{"formula": "BaCaMn₈As₄", "sg": "P2/m", "xc": "hybrid DFT (HSE06)", "near-Fermi-level density of states (DOS, window half-width ≈ 0.4 eV) [states/eV per atom]": 0.228, "degree of spin polarisation around EF [%]": -35.37, "largest local magnetic moment (spin contribution) [μ_B]": 4.234}
{"formula": "4H-Ge", "sg": "P63/mmc", "case": "+1.5% shear strain between [0001] and [11-20]", "xc": "Tersoff (force field)", "remark": "without LO-TO splitting", "top zone-centre optical mode [cm⁻¹]": 333, "observed": "unstrained Ge (diamond, Fd-3m): highest zone-centre phonon = 300.7 cm⁻¹ (single crystal, 298 K, Raman scattering)"}
{"formula": "RhPt₈", "sg": "I4/mmm", "xc": "BLYP", "near-Fermi-level density of states (DOS, window half-width ≈ 0.2 eV) [states/eV per atom]": 1.893}
{"formula": "TiMnIrRu", "sg": "F4̄3m", "xc": "hybrid DFT (HSE06)", "net magnetization [μB per atom]": 1.1}
{"formula": "Rh₄NiMn₅", "sg": "P3m1", "xc": "DFT (PBEsol)", "V/N [A^3/atom]": 12}
{"formula": "LiBi₄Nb₃O₁₄", "sg": "C2/c", "xc": "DFT (r2SCAN)", "V/N [A^3/atom]": 14, "observed": "volume = 13.56 Å³/atom (293 K, diffraction)"}
{"formula": "C10H6O6", "sg": "C2/c", "case": "at 0.5 GPa", "xc": "rVV10", "remark": "without LO-TO splitting", "top zone-centre optical mode [cm⁻¹]": 3223}
{"formula": "Na₃MnCl₅", "sg": "I4/mcm", "xc": "DFT (r2SCAN)", "V/N [A^3/atom]": 24}
{"formula": "CaMgPH", "sg": "R3̄m", "case": "+1% (0001) biaxial strain", "xc": "PET-MAD-S 1.6 (machine-learned potential)", "V/N [A^3/atom]": 19}
{"formula": "gamma-MoC", "sg": "P6̄m2", "xc": "DFT (r2SCAN)", "Debye temperature (elastic) [K]": 811.7, "observed": "MoC (phase not stated): Debye temperature = 620 K"}
{"formula": "antifluorite Mg₂C", "case": "uniaxial strain ∥ [111]: +2%, transverse dimensions constant", "xc": "M06-HF", "calculated lowest direct bandgap [eV]": 5.982}
{"formula": "BiSbSe2Te", "sg": "R-3m", "xc": "r²SCAN+rVV10", "calculated band gap [eV]": 0.8, "observed": "BiSbSe2Te (alloy, R-3m): band gap = 0.16 eV (300 K, onset of infrared transmittance)"}
{"formula": "ZrNiGe2", "sg": "P4/nmm", "xc": "DFT (PBEsol)", "remark": "doubtful", "near-Fermi-level density of states (DOS, window half-width ≈ 0.2 eV) [states/eV per atom]": 0.634}
{"formula": "FeGaI₆", "sg": "Cm", "case": "pressurized to 0.5 GPa", "xc": "DFT (LDA)", "net magnetization [μB per atom]": 0.6}
{"formula": "Hf₃C₂N", "sg": "P3̄m1", "xc": "optPBE-vdW", "near-Fermi-level density of states (DOS, window half-width ≈ 0.2 eV) [states/eV per atom]": 0.162}
{"formula": "Hf₂GeSiO₈", "sg": "I4̄", "xc": "SCAN", "calculated band gap [eV]": 5.1}